crystal; space group; method; remark; result; observed
Ac3NpO6Cl3; P63/m; HSE06; -; theoretical direct band gap 3.31 eV; -
Rb3La2NdO6; C2/m; HSE06; 4f levels left out; theoretical direct band gap 4.86 eV; -
KZnMoF6; Imma; HSE06; -; theoretical direct band gap 4.06 eV; -
Rb3MgCd2Br9; P-3m1; r2SCAN+rVV10; -; theoretical direct band gap 2.19 eV; -
K4HBrCl2; P2/m; HSE06; -; "theoretical direct band gap 5.09 eV; theoretical band gap including spin-orbit coupling 4.91 eV"; -
SrLa2O4; Cmcm; r2SCAN; -; theoretical direct band gap 3.16 eV; -
ThS3; P2_1/m; HSE06; -; "theoretical direct band gap 2.86 eV; theoretical band gap including spin-orbit coupling 2.84 eV; theoretical Eg^dir (with SOC) 2.86 eV"; -
ZnO; P3m1; HSE06; -; "theoretical direct band gap 2.45 eV; theoretical band gap including spin-orbit coupling 2.43 eV"; "ZnO (P63mc): band gap = 3.37 eV (powder, 10 K, photoluminescence); ZnO (hexagonal, P63mc): band gap = 3.3 eV"
K2BaPu3O12; P-1; HSE06; -; theoretical direct band gap 2.78 eV; -
PbBOF3; P2_1/c; r2SCAN+rVV10; -; "theoretical direct band gap 5.63 eV; theoretical band gap including spin-orbit coupling 4.85 eV"; -
Cs2Pu3RuO12; C2/m; HSE06; -; theoretical direct band gap 1.81 eV; -
K2LaNpS4; P2/m; HSE06; -; theoretical direct band gap 1.95 eV; -